DFT results

* trigonal SrZnCoF₆ in P-31c: r²SCAN+U magnetic moment on the cobalt atom 2.65 μB
* monoclinic LaNiPuS₄ in P2₁/m: DFT-r2SCAN magnetic moment on the nickel atom -0.77 μB, magnetic moment on the plutonium atom 4.61 μB
* tetragonal Ti₂Fe₂RuIrAl₂ in P-4m2: DFT-r2SCAN magnetic moment on the iridium atom 0.03 μB
* monoclinic La₂CuCoO₆ in P2₁/c: r²SCAN+U magnetic moment on the copper atom -0.87 μB, magnetic moment on the cobalt atom 2.79 μB
* KGdTe2O8 in Cmcm: DFT-r2SCAN magnetic moment on the gadolinium atom 6.85 μB
* monoclinic Eu₂CmTaO₆ in P2₁/c: DFT-r2SCAN magnetic moment on the europium atom 6.67 μB, Cm local moment mCm -6.30 μB
* hexagonal TiMnB in P-62m: DFT-r2SCAN magnetic moment on the titanium atom -0.36 μB, magnetic moment on the manganese atom 2.07 μB
* SrCa in Pmma: DFT-r2SCAN magnetic moment on the calcium atom -0.05 μB
* NiMn2O8 in P-3: r²SCAN+U+rVV10 magnetic moment on the nickel atom 1.61 μB, magnetic moment on the manganese atom 0.11 μB
* tetragonal V₄Cr₃Fe in P4/mmm: DFT-r2SCAN magnetic moment on the vanadium atom -1.22 μB, magnetic moment on the iron atom 1.97 μB
* Mg2MnHfO6 in R3: r²SCAN+U magnetic moment on the manganese atom 2.65 μB
* trigonal EuZn₂As₂ in P-3m1: DFT-r2SCAN magnetic moment on the europium atom 6.83 μB [observed: ordered moment 7.33 μB (single crystal, for Eu, 4 K, single-crystal neutron diffraction)]
* trigonal Ac₆MnSi₂S₁₄ in P3: r²SCAN+rVV10 magnetic moment on the manganese atom 4.38 μB
* Sr2Ag2RuO6 in C2/m: DFT-r2SCAN magnetic moment on the ruthenium atom 1.05 μB
* BaCa4Rh in C2/c: DFT-r2SCAN magnetic moment on the barium atom 0.20 μB, magnetic moment on the rhodium atom 0.09 μB
* cubic VWMoMn in F-43m: DFT-r2SCAN magnetic moment on the vanadium atom -1.45 μB, magnetic moment on the tungsten atom -0.49 μB, magnetic moment on the molybdenum atom 0.40 μB, magnetic moment on the manganese atom 2.46 μB
* rhombohedral LaMg₃Co₈ in R3m: DFT-r2SCAN magnetic moment on the lanthanum atom -0.25 μB
* orthorhombic VCoB in Cmcm: DFT-r2SCAN magnetic moment on the vanadium atom 0.08 μB, magnetic moment on the cobalt atom 1.74 μB
* Cs4NaCr3Br12 in Im-3m: r²SCAN+U+rVV10 magnetic moment on the chromium atom 3.39 μB
* Na2AcPuTe4 in P2/m: r²SCAN+rVV10 magnetic moment on the plutonium atom 4.98 μB
* trigonal Rb₃AmV₂O₈ in P-3m1: DFT-r2SCAN magnetic moment on the americium atom 5.37 μB, magnetic moment on the vanadium atom 0.04 μB
* tetragonal FeNi₉Si₂ in P4/mmm: DFT-r2SCAN magnetic moment on the iron atom 3.24 μB
* YbZr2F11 in Ibam: DFT-r2SCAN magnetic moment on the ytterbium atom 0.98 μB
* cubic Co₃MnS₄ in P-43m: DFT-r2SCAN magnetic moment on the cobalt atom 2.17 μB, magnetic moment on the manganese atom -3.20 μB, magnetic moment on the sulfur atom 0.10 μB